First-principles data

When Ba2Ca2SiGeSe8 (space group Pm) is calculated with GAM, the calculated energy gap is 1.72 eV. When FeRuPt$_{2}$ (space group P4/mmm, no. 123) is calculated with PBEsol, the calculated energy gap is 0.00 eV. When In$_{2}$Sc$_{3}$N$_{5}$ (space group C2/m, no. 12) is calculated with HSE06, the calculated energy gap is 2.30 eV. Experimentally, TaSi2 (P6222) has a band gap of 0 eV (a metal, no gap). When TaSi$_{2}$ (space group Cmcm, no. 63) is calculated with rev-vdW-DF2, the calculated energy gap is 0.00 eV. We ran HSE06 on La2Rh2AlSi (space group P4mm) and found that its calculated energy gap is 0.00 eV. We ran HSE06+D3(BJ) on ScSb$_{3}$Se$_{2}$Te$_{4}$ (space group R3m, no. 160) and found that its calculated energy gap is 0.49 eV. Experiment gives ZnTe (P63mc) a band gap of 2.3 eV (nanostructure, micro-photoluminescence of single nanowires at room temperature). When wurtzite ZnTe is calculated with PBEsol, the calculated energy gap is 1.29 eV. When Ba$_{4}$PbO$_{5}$ (space group I4, no. 79) (+3% biaxial strain in the (001) plane, other dimensions held) is calculated with evGW0@r2SCAN, the calculated energy gap is 3.72 eV. We ran M06-SX on Ba2AlNbO6 (space group Fm-3m) (+2% uniaxial strain along [111]) and found that its calculated energy gap is 4.98 eV. We ran HSE12 on TiHfZn$_{4}$ (space group F$\bar{4}$3m, no. 216) and found that its calculated energy gap is 0.00 eV. We ran HSE06 on BaPd$_{2}$Sn$_{2}$ (space group C2/m, no. 12) (+2.4% uniaxial strain along [100], other dimensions held) and found that its calculated energy gap is 0.00 eV. When Zr$_{2}$HfNbSe$_{8}$ (space group C2/m, no. 12) (+2% biaxial strain in the (100) plane, other dimensions held) is calculated with HSE06, the calculated energy gap is 0.00 eV. We ran r²SCAN on SnGeSi$_{6}$ (space group Pm, no. 6) (+2.25% shear strain between [100] and [001]) (remark: doubtful: the gap is so narrow that the bands may be crossed or inverted) and found that its calculated energy gap is 0.07 eV. We ran HSE06 on ScGaAl$_{2}$N$_{4}$ (space group Pm, no. 6) (at 16 GPa) and found that its calculated energy gap is 4.75 eV. We ran r2SCAN+D3(BJ)-ATM on Fr$_{2}$K$_{2}$OCl$_{2}$ (space group I4/mmm, no. 139) and found that its calculated energy gap is 1.39 eV. In the lab, unstrained As2S2Se (amorphous) shows an optical gap of 1.79 eV (298 K, glass; edge at 15% transmission, 0.178 cm thick (absorption about 8 cm-1), optical transmission). When As2S2Se (space group R3m) (on the lattice of Sb2S2Se) is calculated with M08-SO, the calculated energy gap is 2.70 eV. We ran PBEsol on CSi$_{7}$ (space group Pm, no. 6) and found that its calculated energy gap is 0.00 eV. We ran optB88-vdW on KGaF$_{4}$ (space group P4/mmm, no. 123) and found that its calculated energy gap is 5.29 eV. When Hf$_{3}$MnP$_{4}$ (space group P3m1, no. 156) is calculated with PBEsol+SOC, the calculated energy gap is 0.00 eV. As measured, unstrained HfSe2 (P-3m1) has a band gap of 1.13 eV. When 1T-HfSe$_{2}$ (space group P$\bar{3}$m1, no. 164) (+1.2% shear strain between [1-100] and [11-20]) is calculated with r2SCANh, the calculated energy gap is 1.25 eV. We ran PBEsol+DMFT on ZrCo$_{2}$Zn (space group Fm$\bar{3}$m, no. 225) and found that its calculated energy gap is 0.00 eV. We ran PBEsol on pyrite PtN$_{2}$ (+1.5% uniaxial strain along [001]) and found that its calculated energy gap is 1.46 eV. We ran BEEF-vdW on B$_{5}$N$_{3}$P$_{2}$ (space group Cm, no. 8) and found that its calculated energy gap is 0.00 eV. We ran HSE03+SOC on V2Te (space group P4/nmm) and found that its calculated energy gap is 0.00 eV. We ran PBEsol on LiCeS2 (space group R-3m) and found that its calculated energy gap is 0.00 eV. We ran HSE06 on BeCu2SiS4 (space group I-42m) and found that its calculated energy gap is 2.78 eV. We ran HSE06 on Rh$_{7}$Sn (space group Fm$\bar{3}$m, no. 225) and found that its calculated energy gap is 0.00 eV. When TiMoN (space group P4/nmm, no. 129) (on the lattice of HfMoN) is calculated with HSE06, the calculated energy gap is 0.00 eV. When SrCa$_{2}$LaRu (space group P4/mmm, no. 123) is calculated with HSE06, the calculated energy gap is 0.00 eV. When HfZr2CN2 (space group Immm) is calculated with r²SCAN, the calculated energy gap is 0.00 eV. When tetragonal BaWO$_{4}$ is calculated with LDA, the calculated energy gap is 4.56 eV. When Na$_{2}$ThSb$_{2}$ (space group P$\bar{3}$m1, no. 164) is calculated with HISS+SOC, the calculated energy gap is 1.02 eV.